Compound & Symmetry & Method & Result & lab value \\
\hline
tetragonal Au2KCs3Br2 & P4/mmm & HSE & calculated band-gap energy 1.1 eV & - \\
orthorhombic In2ScTe4 & Cmmm & r²SCAN & ΔHf -0.7 eV per atom & - \\
Zn3Rh2TiO8 & C2/m & r²SCAN & ΔHf -1.7 eV per atom & - \\
Pb4Al2O7 & P-3 & r2SCAN, over all directions & me* 0.40 mₑ & - \\
cubic Nb4SrNa3O12 & Im-3 & a calculation of the electrons' pair interaction (RPA screening on LDA's bands, with Morel-Anderson retardation) & effective Coulomb repulsion μ* at a phonon energy scale of 25 meV 0.11 & - \\
Ti4C3Sb2 & P-3m1 & r²SCAN & crystal density 5.74 g/cc; energy relative to competing phases -12 meV/atom; cohesive energy (E_coh) 5.99 eV per atom; D(EF) 0.18 per eV per atom & - \\
trigonal CoI2O6 & P3 & r2SCAN+U & compression modulus 37 GPa & CoI2O6 (P21): bulk modulus = 29.8 GPa (powder, high-pressure X-ray diffraction) \\
orthorhombic Mg6GeO8 & Cmcm & HSE & calculated min. direct gap 5.99 eV; crystal density 3.94 g/cc; energy relative to competing phases 31 meV/atom & - \\
Ni4Zn2AlGe & R-3m & r²SCAN & ΔHf -0.3 eV per atom & - \\
rhombohedral Mg24Sr11Sb24 & R-3 & r²SCAN & shear modulus μ 23 GPa; elastic modulus 59 GPa & - \\
orthorhombic Ir5FeLa4 & Pmna & r²SCAN & elongation of the Wulff shape 1.01; particle flatness (Wulff model) 1.16; area fraction of the dominant facet family in the Wulff shape 17 %; surface energy weighted by Wulff facet area fractions 1.29 J m-2; formation energy ΔEf for a 5 nm crystallite -0.434 eV per atom; Wulff shape sphericity Ψ 0.97 & - \\
triclinic TcGa7Si8O28 & P1 & r²SCAN & ΔHf -2.5 eV per atom & - \\